First-principles data

According to r2SCAN+rVV10, Ra2ScCuO4 (P4/mmm) has a calculated widest band gap in the vicinity of the Fermi level of 2.593 eV and a calculated E_gap (HOMO-LUMO) of 2.593 eV.
At the RS-DDH level, RhTe6Cl3 (R-3c, no. 167) shows a calculated widest band gap in the vicinity of the Fermi level of 1.721 eV and a calculated E_gap (HOMO-LUMO) of 1.721 eV.
According to M06-HF, Ba4Ta2O9 (P6_3/m, no. 176) has a calculated widest band gap in the vicinity of the Fermi level of 11.48 eV and a calculated E_gap (HOMO-LUMO) of 11.48 eV.
According to HISS, Gd2Zr2O7 (Fd-3m) has a calculated widest band gap in the vicinity of the Fermi level of 5.476 eV, a calculated E_gap (HOMO-LUMO) of 5.476 eV and a highest spin moment of any atom of 6.931 μB.
According to LDA, gallium incorporated on the zinc sublattice in BeZn3Te4 (P-43m, no. 215) (1 out of 12) has a calculated widest band gap in the vicinity of the Fermi level of 0.978 eV and a calculated E_gap (HOMO-LUMO) of 0.000 eV.
According to HSE06, gallium incorporated on the lead sublattice (site 1 of 2) in Pb3Cd2S5 (C2/m, no. 12) (1 out of 9) has a calculated widest band gap in the vicinity of the Fermi level of 1.050 eV and a calculated E_gap (HOMO-LUMO) of 0.000 eV.
According to HSE06, a neutral missing selenium atom in a sheet of Sn3S4Se2 (36 atoms per supercell) has a calculated widest band gap in the vicinity of the Fermi level of 1.608 eV and a highest spin moment of any atom of 0.059 μB.
At the r2SCAN level, a sheet of Hf3ZrS8 shows a calculated widest band gap in the vicinity of the Fermi level of 1.616 eV and a calculated E_gap (HOMO-LUMO) of 1.616 eV.
At the DD-RSH-CAM level, lithium incorporated on the silicon sublattice (site 2 of 2) in moganite (SiO2) (C2/c, no. 15) (1 out of 18) (remark: doubtful) shows a calculated widest band gap in the vicinity of the Fermi level of 4.484 eV. In the lab, undoped SiO2 (phase not stated) shows a band gap of 9.0 eV (indirect).
According to HSE06, bismuth incorporated on the silicon sublattice in Sr2ZnSi2O7 (P-42_1m, no. 113) (1 out of 8) has a calculated widest band gap in the vicinity of the Fermi level of 2.513 eV, a calculated E_gap (HOMO-LUMO) of 2.088 eV, a total spin magnetic moment of the cell of 1 μB and a highest spin moment of any atom of 0.389 μB.
According to HSE06+D3, AgNCO (P2_1/m, no. 11) has a calculated widest band gap in the vicinity of the Fermi level of 4.479 eV and a calculated E_gap (HOMO-LUMO) of 4.479 eV.
According to HSE06, a neutral Te vacancy in Rb2Li2ZrTe4 (C2) (36-atom cell) has a calculated widest band gap in the vicinity of the Fermi level of 1.312 eV and a calculated E_gap (HOMO-LUMO) of 1.239 eV.
According to mBEEF, germanium incorporated on the niobium sublattice in B-Nb2O5 (C2/c, no. 15) (1 out of 8) (remark: doubtful) has a calculated widest band gap in the vicinity of the Fermi level of 2.047 eV. As measured, undoped Nb2O5 (Pbam) has a band gap of 3.35 eV (powder, diffuse reflectance).
At the DSH level, Mg5ZnO6 (P4/mmm, no. 123) shows a calculated widest band gap in the vicinity of the Fermi level of 6.728 eV and a calculated E_gap (HOMO-LUMO) of 6.728 eV.
At the HSE06+D3(BJ) level, tin incorporated on the zirconium sublattice in ZrS3 (P2_1/m, no. 11) (1 out of 8) shows a calculated widest band gap in the vicinity of the Fermi level of 1.604 eV and a calculated E_gap (HOMO-LUMO) of 1.604 eV. When undoped ZrS3 (monoclinic, P21/m) is measured, the optical gap is 2.17 eV (single crystal, optical transmission).
At the TASK level, K2CdGeO4 (I-4, no. 82) shows a calculated widest band gap in the vicinity of the Fermi level of 4.399 eV and a calculated E_gap (HOMO-LUMO) of 4.399 eV.